First-principles data

Crystal; Symmetry; Case; Method; Result; measured
MgIn2GeN4; I-42m; -; HSE06; "calculated lowest direct band-gap energy E_dir 2.021 eV; hole effective mass (harmonic mean over directions) 0.405 m0"; -
K2GeBr3Cl2I; Cm; -; r2SCAN; calculated lowest direct band-gap energy E_dir 1.185 eV; -
Tl2HCl; P4/mmm; -; rVV10; calculated lowest direct band-gap energy E_dir 1.427 eV; -
K3Rb3H4F2; C2; -; HISS; "calculated lowest direct band-gap energy E_dir 5.245 eV; hole effective mass (harmonic mean over directions) 1.517 m0"; -
monoclinic copper germanium sulfide; -; -1% (100) biaxial strain; HSE06; calculated lowest direct band-gap energy E_dir 1.516 eV; unstrained Cu2GeS3 (Cc): band gap 1.65 eV (powder, 295 K, quantum-efficiency edge)
PbS3; P21/m; -; r²SCANh; calculated lowest direct band-gap energy E_dir 0.818 eV; -
YLuTa2N4O2; Fmm2; keeping the LaLuTa2N4O2 lattice; r²SCAN+rVV10; calculated lowest direct band-gap energy E_dir 1.548 eV; -
CaLuCuS3; Cmcm; -; r2SCAN; calculated lowest direct band-gap energy E_dir 1.756 eV; -